We ran PBE on zinc-blende Si₀.₅Ge₀.₅ and found that its theoretical band gap is 0.56 eV. Measurements on Si0.5Ge0.5 (alloy, amorphous) find an optical gap of 1.43 eV (film, hydrogenated a-Si,Ge:H, about 50 at.% Ge, magnetron sputtered, Tauc plot).
When a (100) film of Ga2O3 (about 12 Å thick, with Al for the outermost Ga) is calculated with RPBE, the theoretical band gap is 2.81 eV.
When a sheet of Bi₂Sb₄Se₉ is calculated with HSE06+D3(BJ), the theoretical band gap is 1.07 eV.
We ran r²SCAN on hexagonal hafnium silicate (HfSiO₄) (space group No. 186) and found that its theoretical band gap is 5.36 eV. In experiments on HfSiO4 (amorphous), the band gap is 6.0 eV.
When the (101̄0) facet of rhombohedral ordered PbS₀.₇₅Se₀.₂₅ (space group No. 166) (6.2 Å thick) is calculated with SCAN, the theoretical band gap is 0.50 eV.
When a sheet of InCr₂FeO₄Cl₄ is calculated with RPBE (remark: not the ground state), the theoretical band gap is 0.00 eV.
When the (112̄0) facet of trigonal ordered Cd₀.₅Zn₀.₅Te (space group No. 156) (4.5 Å thick) is calculated with HSE06@PBE, the theoretical band gap is 3.14 eV.
When Ba4Hf3ZrS12 (space group P-1) is calculated with HSE06@PBE, the theoretical band gap is 2.14 eV.
When the (001) surface of monoclinic ZrO2 (space group P21/c) (8.0 Å film) is calculated with HSE06 (remark: doubtful: the cells may differ in a second way, such as a distortion that only some of them made, so their differences needn't come from the stated change), the theoretical band gap is 5.48 eV. Measurements on bulk ZrO2 (P21/c) find a band gap of 5.3 eV.
When ScInN2 (space group R-3m) is calculated with HSE03, the theoretical band gap is 2.89 eV.
We ran HSE06@PBE on a sheet of monoclinic lead tin oxide (PbSn₂O₃) (space group No. 11) (layer number N = 1) and found that its theoretical band gap is 3.57 eV.
When triclinic In₂Ga₂PSb₂As (space group No. 1) is calculated with revPBE+D3(BJ), the theoretical band gap is 0.00 eV.
We ran HSE06+D3(BJ) on monoclinic ordered In₀.₂₅Ga₀.₇₅Se (space group No. 6) and found that its theoretical band gap is 1.39 eV.
When the (11-20) surface of InGa3P4 (space group P3m1) (9.9 Å film) is calculated with HSE06@PBE, the theoretical band gap is 2.14 eV.
We ran PBE on the (112̄0) facet of hexagonal zirconium tungsten carbide (ZrWC₂) (space group No. 187) (9.3 Å thick) and found that its theoretical band gap is 0.00 eV.
When a sheet of α-SnSe (space group Pnma) (1 layer) is calculated with HSE06@PBE (remark: doubtful: the k-points may have missed a band edge, or a crossing of bands), the theoretical band gap is 1.46 eV. Experiment gives SnSe (alpha phase, Pnma) a band gap of 1.4 eV (few layers, film, 6 layers, 4.2 K, scanning tunneling spectroscopy).
We ran PBE+D3(BJ) on a sheet of WMoS4 (space group Pmmn) (1 layer) and found that its theoretical band gap is 1.79 eV. Experiment gives WMoS4 (alloy, P63/mmc) a band gap of 2.2 eV (1 layer, 300 K, scanning tunnelling spectroscopy).
We ran PBE on the (100) surface of Rb3PtO2 (space group P42/mnm) (9.7 Å film) and found that its theoretical band gap is 0.00 eV.
When orthorhombic lutetium(III) selenide (Lu₂Se₃) (space group No. 71) is calculated with PBEsol, the theoretical band gap is 0.94 eV.
We ran r²SCAN on the (100) facet of tetragonal calcium palladium germanide (CaPd₂Ge₂) (space group No. 139) (4.3 Å thick) and found that its theoretical band gap is 0.00 eV. When bulk CaPd2Ge2 (I4/mmm) is measured, the band gap is 0 eV (a metal, no gap).
We ran HSE06 on the (112̄0) facet of wurtzite cadmium sulfide (space group No. 186) (8.4 Å thick) and found that its theoretical band gap is 2.84 eV. In the lab, bulk CdS (P63mc) shows a band gap of 2.42 eV.
We ran LDA on the (11-20) surface of alpha-NiS (space group P63/mmc) (5.1 Å film) and found that its theoretical band gap is 0.00 eV. Measurements on bulk NiS (hexagonal NiAs-type, low-temperature phase, P63/mmc) find a band gap of 0.15 eV (single crystal, optical reflectivity).
When a sheet of trigonal ZnI₂O₆ (space group No. 143) (layer number N = 1) is calculated with HSE06@PBE, the theoretical band gap is 4.91 eV. Experimentally, bulk ZnI2O6 (P21) has an optical gap of 3.9 eV (at room temperature, by optical absorption).
We ran PBE0@PBE on a sheet of WSSe (space group P-3m1) (2 layers) and found that its theoretical band gap is 2.50 eV. Experimentally, WSSe (P3m1) has an optical gap of 1.9 eV (film, 1 layer, 0 K, photoluminescence).
We ran r²SCAN on a sheet of 2H β-gallium selenide (layer count 3) and found that its theoretical band gap is 1.76 eV. When GaSe (P63/mmc) is measured, the band gap is 3.5 eV (film, doped, 1 layer, 77 K, scanning tunnelling spectroscopy).
We ran HSE06@PBE on rhombohedral lead tin telluride (PbSnTe₂) (space group No. 166) and found that its theoretical band gap is 0.45 eV.
We ran PBE on hexagonal tin (Sn) (space group No. 194) and found that its theoretical band gap is 0.00 eV. In experiments on Sn (α (gray tin), Fd-3m), the band gap is 0.0 eV (zero-gap).
We ran PBEsol on the (010) facet of orthorhombic BaPd₂SbBi (space group No. 25) (7.3 Å thick) and found that its theoretical band gap is 0.00 eV.
We ran LDA on tetragonal barium zirconium titanium oxide (Ba₂ZrTiO₆) (space group No. 123) and found that its theoretical band gap is 2.22 eV. In experiments on Ba2ZrTiO6 (alloy, Pm-3m), the band gap is 3.3 eV (diffuse reflectance).
We ran PBEsol on the (010) facet of orthorhombic niobium pentoxide (Nb₂O₅) (space group No. 59) (19.3 Å thick) and found that its theoretical band gap is 1.13 eV. As measured, bulk Nb2O5 (amorphous) has a band gap of 3.4 eV.
When a sheet of orthorhombic Zr₂TiSnN₄Cl₄ (space group No. 42) (layer number N = 1) is calculated with HSE06, the theoretical band gap is 2.47 eV.
We ran HSE06@PBE on the (11-20) surface of Ga2AlSb3 (space group P3m1) (4.4 Å film) and found that its theoretical band gap is 1.70 eV.